DFT results

* γ-TiAl [P4/mmm]: revTPSS a 2.803 angstrom, c-axis lattice parameter 4.046 angstrom [expt.: TiAl (tetragonal P4/mmm): a = 2.826, c = 4.074 Å (phase in multiphase Dy-doped Ti-Al alloy, XRD Rietveld refinement)]
* RbBi2 [Fd-3m]: DFT (PBEsol) a 9.517 angstrom [expt.: a = 9.609 Å (C15)]
* Cr3C2 [Pnma]: rev-vdW-DF2 a 5.457 angstrom, lattice parameter b 2.781 angstrom, c-axis lattice parameter 11.410 angstrom [expt.: a = 5.533, b = 2.829, c = 11.472 Å (diffraction, on the paper's own axes)]
* tetragonal Ca₂MgSi₂O₇ [P4̄2₁m]: DFT (PBE) a 7.899 angstrom, c-axis lattice parameter 5.051 angstrom [expt.: a = 7.832, c = 5.006 Å (åkermanite, powder X-ray diffraction)]
* Cr5Ge3 [I4/mcm]: revPBE+D3 a 9.198 angstrom, c-axis lattice parameter 4.638 angstrom [expt.: a = 9.427, c = 4.786 Å (D8m)]
* chalcopyrite CuGaTe₂: DFT (PBE) a 6.094 angstrom, c-axis lattice parameter 12.169 angstrom [expt.: a = 6.013, c = 11.93 Å (chalcopyrite, 298 K)]
* FeB-type MnB [Pnma]: revTPSS a 5.398 angstrom, lattice parameter b 2.961 angstrom, c-axis lattice parameter 4.081 angstrom [expt.: a = 5.539, b = 2.962, c = 4.127 Å (single crystal, 295 K, single-crystal X-ray diffraction, on the paper's own axes)]
* orthorhombic CsVO₃ [Pbcm]: revPBE+D3 a 5.573 angstrom, lattice parameter b 12.349 angstrom, c-axis lattice parameter 5.838 angstrom [expt.: a = 5.393, b = 12.249, c = 5.786 Å (diffraction, on the paper's own axes)]
* rocksalt LaTe [Fm3̄m]: AM05 a 6.397 angstrom [expt.: a = 6.41 Å (rock-salt)]
* Ni2MnIn [Fm-3m]: revTPSS a 5.959 angstrom [expt.: a = 6.071 Å (L2_1, X-ray diffraction)]
* cubic Cu₂MnIn [Fm3̄m]: r2SCAN+rVV10 a 6.141 angstrom [expt.: a = 6.206 Å (L21, 298 K)]
* CsCl-type TmCd: optB86b-vdW a 3.653 angstrom [expt.: a = 3.645 Å (diffraction)]
* orthorhombic Cs₂MgGe₃Se₈ [P2₁2₁2₁]: optB86b-vdW a 7.675 angstrom, lattice parameter b 12.530 angstrom, c-axis lattice parameter 17.911 angstrom [expt.: a = 7.663, b = 12.724, c = 17.772 Å (293 K, diffraction, on the paper's own axes)]
* half-Heusler TiNiSn: DFT (r2SCAN) a 5.915 angstrom [expt.: a = 5.931 Å (half-Heusler, synchrotron powder XRD)]
* hexagonal ScOs₂ [P6₃/mmc]: hybrid DFT (HSE06) a 5.142 angstrom, c-axis lattice parameter 8.579 angstrom [expt.: a = 5.179, c = 8.484 Å (C14)]
* tetragonal Cs₂PdSe₈ [I4₁/acd]: LAK a 15.405 angstrom, c-axis lattice parameter 13.231 angstrom
* tetragonal CeCoIn₅ [P4/mmm]: AM05 a 4.551 angstrom, c-axis lattice parameter 7.414 angstrom [expt.: a = 4.62, c = 7.56 Å (powder X-ray diffraction)]
* cubic Pd₂ZrGa [Fm3̄m]: DFT (r2SCAN) a 6.411 angstrom [expt.: a = 6.375 Å (polycrystal, powder XRD)]
* cubic Fe₂VSn [Fm3̄m]: HSEsol a 6.032 angstrom [expt.: a = 5.959 Å (diffraction)]
* double perovskite Cs₂TlAgBr₆: BEEF-vdW a 11.468 angstrom [expt.: a = 11.08 Å]
* cubic perovskite BaIrO₃: DFT (PBE) a 4.060 angstrom [expt.: a = 4.101 Å (diffraction)]
* monoclinic K₂EuGeSe₅ [P2₁/c]: r2SCAN+D3 a 11.734 angstrom, lattice parameter b 9.888 angstrom, c-axis lattice parameter 8.798 angstrom, ∠(a, c) 90.46 deg
* chalcopyrite LiInTe2 [I-42d]: optB88-vdW a 6.501 angstrom, c-axis lattice parameter 12.785 angstrom [expt.: a = 6.419, c = 12.486 Å (tetragonal)]
* β-Ga₂O₃ [C2/m]: DFT (PBE) a 12.455 angstrom, lattice parameter b 3.083 angstrom, c-axis lattice parameter 5.877 angstrom, ∠(a, c) 103.70 deg [expt.: a = 12.219, b = 3.04, c = 5.805 Å (monoclinic beta, ceramic, powder XRD, on the paper's own axes)]
* YNi2B2C [I4/mmm]: PBE0 a 3.542 angstrom, c-axis lattice parameter 10.162 angstrom [expt.: a = 3.526 Å (diffraction)]
* spinel Tm₂CdS₄: MS2 a 11.085 angstrom [expt.: a = 11.1 Å (spinel)]
* tetragonal LaAgSb₂ [P4/nmm]: revPBE+D3 a 4.362 angstrom, c-axis lattice parameter 10.543 angstrom [expt.: a = 4.39, c = 10.84 Å (tetragonal high-temperature phase)]
* hexagonal TbInO₃ [P6₃cm]: DFT (PBEsol) a 6.297 angstrom, c-axis lattice parameter 12.234 angstrom [expt.: a = 6.309, c = 12.307 Å (273 K, diffraction)]
* Cs2AgF4 [Cmce]: hybrid DFT (HSE06) a 14.258 angstrom, lattice parameter b 6.594 angstrom, c-axis lattice parameter 6.605 angstrom
* 1T-ZrSe₂: DFT (PBE) a 3.799 angstrom, c-axis lattice parameter 6.911 angstrom [expt.: a = 3.77, c = 6.16 Å (1T)]
* bismuthinite (Bi₂S₃) [Pnma]: optB88-vdW a 11.406 angstrom, lattice parameter b 4.026 angstrom, c-axis lattice parameter 11.153 angstrom [expt.: a = 11.322 Å (powder X-ray diffraction, on the paper's own axes)]
* Pb7Bi4Se13 [C2/m]: hybrid DFT (HSE06) a 14.145 angstrom, lattice parameter b 4.240 angstrom, c-axis lattice parameter 23.890 angstrom, ∠(a, c) 96.75 deg [expt.: a = 13.991, b = 4.262, c = 23.432 Å (300 K, on the paper's own axes)]